As measured, unstrained CrPt3 (Pm-3m) has a volume of 14.52 Å³/atom (diffraction). Within LDA, L12 CrPt3 in Pm-3m, No. 221 (-0.75% biaxial strain parallel to (001)) is found to have a V/N of 13.9 A^3/atom.

Within r²SCAN, Hf2N2S in P-3m1, No. 164 (external pressure of 2 GPa) is found to have a V/N of 14.0 A^3/atom.

CdHgSe2 in I-42d was studied in PET-OMAD-S (machine-learned potential), where its V/N equals 28.5 A^3/atom.

Pb4Sn2S2TeSe3 in C2, No. 5 was studied in PBEsol (remark: doubtful: it relaxed to a cell whose proportions differ from the given one's by over 8%), where its V/N equals 27.6 A^3/atom.

C3Ge3Si2 in Pmm2, No. 25 was studied in GFN1-xTB (tight binding), where its V/N equals 15.3 A^3/atom.

BaZnIn3 in I4mm, No. 107 was studied in r²SCAN, where its V/N equals 27.4 A^3/atom.

Measurements on TiN (Fm-3m) find a volume of 9.51 Å³/atom (diffraction). Within r²SCAN, TiN in R3m, No. 160 is found to have a V/N of 9.6 A^3/atom.

Within vdW-DF2, Zr4N4At3Br in Fmm2, No. 42 is found to have a V/N of 27.0 A^3/atom.

BaMnZnF6 in P312, No. 149 was studied in PBEsol+U, where its V/N equals 15.9 A^3/atom.

Within HSE06, MnPt5 in P4/mmm, No. 123 (remark: not the ground state) is found to have a V/N of 15.2 A^3/atom.

Ti4NiPd in Cmmm, No. 65 was studied in PET-OMat-S (machine-learned potential), where its V/N equals 15.4 A^3/atom.

TaNiSi4 in R-3m, No. 166 was studied in r²SCAN, where its V/N equals 14.7 A^3/atom.